{"formula": "potassium sodium manganese iodide (K3Na2Mn2I9)", "sg": "R3, No. 146", "xc": "r2SCAN", "magnetic moment [μ_B/atom]": 0.62}
{"formula": "CsMgPO4", "sg": "P21/c, No. 14", "xc": "r2SCAN", "magnetic moment [μ_B/atom]": 0.00}
{"formula": "rubidium thallium aluminum fluoride (RbTl2AlF6)", "sg": "Fm-3m, No. 225", "xc": "r2SCAN", "magnetic moment [μ_B/atom]": 0.00}
{"formula": "Sr2FeO3F", "sg": "P4/mmm, No. 123", "xc": "r²SCAN+U", "magnetic moment [μ_B/atom]": 0.00}
{"formula": "LaAlO3", "sg": "Imma", "xc": "PBE", "magnetic moment [μ_B/atom]": 0.00}
{"formula": "LaMnAsH", "sg": "P4/nmm, No. 129", "xc": "r2SCAN", "remark": "the magnetic order is undecided", "magnetic moment [μ_B/atom]": 1.00}
{"formula": "barium calcium fluoride (BaCa2F6)", "sg": "P63/mcm, No. 193", "xc": "r2SCAN", "magnetic moment [μ_B/atom]": 0.00}
{"formula": "Rh2InPb", "sg": "Fm-3m", "xc": "r2SCAN", "magnetic moment [μ_B/atom]": 0.17}
{"formula": "FeAsO4", "sg": "Cmmm, No. 65", "xc": "r²SCAN+U", "magnetic moment [μ_B/atom]": 0.00}
{"formula": "Sc3AlO6", "sg": "R3", "xc": "r²SCANh", "magnetic moment [μ_B/atom]": 0.00}
{"formula": "MoMn3B4", "sg": "Pm", "xc": "PBE", "magnetic moment [μ_B/atom]": 0.76}
{"formula": "francium tin bismuth telluride (Fr4SnBi2Te)", "sg": "Cm, No. 8", "xc": "r²SCAN+rVV10", "magnetic moment [μ_B/atom]": 0.00}
{"formula": "lithium iron telluride (LiFeTe2)", "sg": "I-42d, No. 122", "xc": "r²SCAN+rVV10", "magnetic moment [μ_B/atom]": 0.00}
{"formula": "calcium cadmium iodide (CaCdI4)", "sg": "Cm, No. 8", "xc": "r²SCAN+rVV10", "magnetic moment [μ_B/atom]": 0.00}
{"formula": "rubidium iodide (RbI)", "sg": "P63/mmc, No. 194", "xc": "r²SCAN+rVV10", "magnetic moment [μ_B/atom]": 0.00}
{"formula": "hafnium osmium rhodium phosphide (Hf3Os2RhP3)", "sg": "Amm2, No. 38", "xc": "r2SCAN", "magnetic moment [μ_B/atom]": 0.00}
{"formula": "Na2MgMoO5", "sg": "P4/nmm", "xc": "r2SCAN", "magnetic moment [μ_B/atom]": 0.00}
{"formula": "CuRe2O8", "sg": "C2/m", "experiment": "saturation moment per atom = 0.09091 μB (powder, 2 K, VSM M-H curve to 9 T)", "xc": "r²SCAN+rVV10", "magnetic moment [μ_B/atom]": 0.00}
{"formula": "CaAl2Si2-type BaMg2As2", "xc": "r²SCAN+rVV10", "magnetic moment [μ_B/atom]": 0.00}
{"formula": "lead nickel oxide (PbNiO3)", "sg": "Pnma, No. 62", "xc": "r²SCAN+rVV10", "magnetic moment [μ_B/atom]": 0.00}
{"formula": "Rb4TeBr2", "sg": "R-3m, No. 166", "xc": "r2SCAN", "magnetic moment [μ_B/atom]": 0.00}
{"formula": "Cu3SbSe4", "sg": "I-42m", "xc": "r²SCAN+rVV10", "magnetic moment [μ_B/atom]": 0.00}
{"formula": "intermetallic Sc6FeCo", "sg": "Amm2, No. 38", "xc": "PBEsol", "magnetic moment [μ_B/atom]": 0.00}
{"formula": "bismuth copper oxide (BiCuO3)", "sg": "R3c, No. 161", "xc": "r2SCAN", "magnetic moment [μ_B/atom]": 0.00}